| Crystal | Space group | experiment | Method | Formation enthalpy [eV per atom] |
|---|---|---|---|---|
| elpasolite InKRb2F6 | - | - | r2SCAN | -3.0 |
| Ga3Ru4Ta | I4/mmm, No. 139 | - | r2SCAN | -0.5 |
| Nd5NaSe8 | I-4, No. 82 | - | r²SCAN+rVV10 | -2.2 |
| RhCa2BaO5 | Immm, No. 71 | - | r2SCAN | -2.5 |
| V2CrS4 | C2/m, No. 12 | - | revTPSS | -1.0 |
| yttrium oxyhydroxide | P2_1/m, No. 11 | - | r2SCAN | -2.9 |
| Ga2GeS | I-42d, No. 122 | - | HSEsol | -0.4 |
| IrAc6O12 | R-3, No. 148 | - | r2SCAN | -3.1 |
| Pd2As | P-62m, No. 189 | - | r2SCAN | -0.4 |
| Co3La4O9 | Pnma, No. 62 | - | r²SCAN+U | -2.8 |
| SnAg2Rb2Te4 | Ibam, No. 72 | - | r²SCAN+rVV10 | -0.6 |
| VSe5 | P-1, No. 2 | - | r²SCAN+rVV10 | -0.4 |
| WCu2O5 | C2/m, No. 12 | - | r2SCAN | -1.5 |
| La2NI | P63/mmc | - | r2SCAN | -1.5 |
| Zr3O3N2 | Cmcm | - | r²SCAN+rVV10 | -2.9 |
| MnSnB2O6 | R-3, No. 148 | - | r²SCAN+U | -2.4 |
| Zn2Te3O8 | C2/c, No. 15 | formation enthalpy = -1722 kJ/mol (powder, 298.15 K, acid-solution calorimetry in 5 N HCl) | r²SCAN+rVV10 | -1.3 |
| KNdGeS4 | P21 | - | r²SCAN+rVV10 | -1.5 |
| TiCaGeO5 | C2/c, No. 15 | - | r2SCAN | -2.9 |
| TiFe7 | Pmmm | - | r2SCAN | -0.1 |
| Sc4CoPd3 | P4/mmm | - | r2SCAN | -0.8 |
| Al3PtSc3Ge2 | P-62m, No. 189 | - | r2SCAN | -0.9 |
| WErC2 | Pnma, No. 62 | - | r2SCAN | -0.4 |
| BaCo3P4O14 | P2_1/c, No. 14 | - | r²SCAN+U | -2.4 |
| Sn2Pb6Ca | Immm, No. 71 | - | r2SCAN | -0.1 |
| Ni5ZrO10B2 | Pmc2_1, No. 26 | - | r²SCAN+U | -2.0 |
| Ta3B2 | P4/mbm | - | r²SCAN+rVV10 | -0.8 |
| Sr2Cu(OH)6 | P21/c | - | r²SCAN+U | -1.7 |
| CsZnScS3 | Cmcm | - | r²SCAN+rVV10 | -1.7 |
| SnCdRb2Te4 | I-42m, No. 121 | - | r2SCAN | -0.8 |
| Tm5Cd3 | P63/mcm | - | r2SCAN | -0.2 |
| Mn7Si3O14 | P2_1, No. 4 | - | r2SCAN | -2.3 |